| crystal | space group | system | observed | method | remark | volume [Å3/atom] |
|---|---|---|---|---|---|---|
| orthorhombic Mo₂As₂P | Imm2 | Imm2 order with 10% unlike pairs | - | PBEsol | - | 16.7 |
| orthorhombic CoYSm | Immm | - | - | PBEsol | doubtful | 24.4 |
| orthorhombic VSi₂ | Pnma | - | VSi2 (P6422): volume 12.82 Å³/atom (diffraction) | PET-OMat-S (machine-learned potential) | - | 13.6 |
| tetragonal Al₄Ir₂Fe | I4/mmm | - | - | r2SCAN | - | 14.3 |
| orthorhombic CoCsS₂ | Immm | -1.5% biaxial strain in the (100) plane | - | PET-OMat-S (machine-learned potential) | doubtful: it relaxed to a cell whose proportions differ from the given one's by over 8% | 28.1 |
| rhombohedral TlAgO₂ | R3̄m | - | - | SevenNet-0 (machine-learned potential) | - | 17.1 |
| tetragonal ReNb₈ | I4/mmm | at 16 GPa | - | GAM | - | 16.5 |
| hexagonal TlY₂CsTe₄ | P6̄m2 | +1.2% biaxial strain in the (0001) plane | - | PET-OMat-S (machine-learned potential) | - | 38.2 |
| rhombohedral Ga₂Cu₃Pt₂ | R3m | - | - | PBEsol | - | 13.6 |
| monoclinic YBi₂S₄Cl | C2/m | at 1 GPa | - | PET-OMat-S (machine-learned potential) | - | 24.4 |
| HfCoGa2 | Cmcm | +2% biaxial strain in the (100) plane | unstrained HfCoGa2 (I4mm): volume 15.17 Å³/atom (diffraction) | PBEsol | - | 15.0 |
| LaYO3 | P-6m2 | +1.6% biaxial strain in the (0001) plane | - | PBEsol | - | 20.8 |
| rhombohedral InPS₂ | R3̄m | - | - | PBEsol | - | 22.0 |
| orthorhombic ordered In₀.₄Ga₀.₆As | Imm2 | - | - | GFN1-xTB (tight binding) | - | 24.6 |
| tetragonal GaIn₃Ag₄Ba₂ | P4̄m2 | -0.5% uniaxial strain along [110] | - | r2SCAN | - | 26.2 |
| Na2PdS2 | Cmc21 | - | - | r2SCAN | - | 19.8 |
| Pb2STe | C2/m | - | - | LDA | - | 28.6 |
| orthorhombic CuBaSO | Pmmm | -0.75% uniaxial strain along [001] | - | r2SCAN | - | 20.1 |
| triclinic C₄H₁₂P₁₀S₈ | P1̄ | at 2 GPa | - | r2SCAN+D3(BJ) | - | 14.6 |
| orthorhombic Ir₂Ti | Cmcm | - | - | PBEsol | - | 14.4 |
| zircon-type ScVO4 | I41/amd | -1.2% uniaxial strain along [001] | unstrained ScVO4 (I41/amd): volume 11.79 Å³/atom (296 K, diffraction) | PET-MAD-S 1.6 (machine-learned potential) | - | 11.7 |
| MgAl2GeO6 | P-3m1 | - | - | rev-vdW-DF2 | - | 10.7 |
| ZnAl2GeN4 | I-42m | - | - | HSE06 | - | 10.8 |
| tetragonal AlNi₂V | P4/mmm | +1% biaxial strain in the (001) plane | - | r2SCAN+rVV10 | - | 11.7 |